With B3PW91, we obtain for Sr2PbO4 (I4/mmm) a calculated E_g (direct) of 3.379 eV. Measurements on Sr2PbO4 (Pbam) find an optical gap of 1.75 eV (roughly, at room temperature, by diffuse reflectance, on a powder). With PBEsol, we obtain for Rb2PdSSe (C2/m) (C2/m order with 50% unlike pairs) (remark: doubtful) a conduction-band effective mass of 0.67 m_0.